Computed values

GGA-PBEsol predicts that rhombohedral ordered Ta<sub>0.2</sub>Nb<sub>0.8</sub>N (R-3m) (at 8 GPa) has a lattice constant a of 3.075 Å, a lattice constant c of 37.60 Å, a density of 10.07 g/cm³, a mean distance to the nearest neighbour of 2.166 Å, a shortest distance from Ta to its first shell of neighbours of 2.155 Å and a longest distance from Ta to its first shell of neighbours of 2.155 Å.

MACE-MPA-0+D3(BJ) (machine-learned potential) gives orthorhombic Sb<sub>2</sub>Se<sub>3</sub> (Pnma) (+1.5% uniaxial strain along [010]) a volume of 27.5 Å³ per atom. In the lab, unstrained Sb2Se3 (Pnma) shows a volume of 27.09 Å³/atom (diffraction).

WC gives CdSc2S4 (I-4) a volume of 25.4 Å³ per atom.

GGA-PBE predicts that tetragonal ScPO<sub>4</sub> (I-4) (+0.8% biaxial strain in the (001) plane) (remark: doubtful) has a mean electron effective mass of 7.24 electron masses.

PBE+rVV10L predicts that tetragonal Ta<sub>2</sub>N (I4<sub>1</sub>/amd) has a density of states within about 0.2 eV of the Fermi level of 0.392 states/eV per atom.

GGA-PBEsol gives hexagonal IrNiGe (P6<sub>3</sub>/mmc) a lattice constant a of 4.029 Å, a lattice constant c of 5.441 Å, a density of 14.05 g/cm³ and a mean distance to the nearest neighbour of 2.449 Å.

GGA-PBE gives a nanosheet of Y<sub>2</sub>OSe<sub>2</sub> an ionization potential of 4.67 eV.

Stillinger-Weber (force field) predicts that rhombohedral HgZnSTe (R3m) (remark: without LO-TO splitting) has a highest zone-center phonon frequency of 400 cm⁻¹.

GGA-PBE predicts that tetragonal BiMnO<sub>3</sub> (P4mm) has a computed band gap of 0.00 eV. In experiments on BiMnO3 (monoclinic distorted perovskite, C2/c), the band gap is 0.9 eV (powder, soft X-ray emission and absorption).

Stillinger-Weber (force field) predicts that rhombohedral CdHgSSe (R3m) has a volume of 26.4 Å³ per atom.

GGA-PBEsol predicts that a nanosheet of ordered AlTe<sub>0.5</sub>Se<sub>0.5</sub> (-1% biaxial strain in its plane) has an ionization potential of 5.43 eV.

MACE-MPA-0+D3(BJ) (machine-learned potential) gives MgCd2ZnS4 (P3m1) an elastic constant C44 of 12.49 GPa.

DFT-LDA gives monoclinic Ga<sub>4</sub>Al<sub>3</sub>As<sub>7</sub> (Cm) (-2.4% biaxial strain in the (100) plane) a volume of 21.6 Å³ per atom.

r2SCAN+rVV10 gives rhombohedral LiSbS<sub>3</sub> (R3c) a hole mass (harmonic mean over directions) of 0.795 m_e.

optB88-vdW predicts that orthorhombic ordered KCl<sub>0.6</sub>Br<sub>0.4</sub> (Immm) has a volume of 32.9 Å³ per atom.

GGA-PBEsol gives orthorhombic FeCoPdAu (Pmmm) a volume of 13.7 Å³ per atom.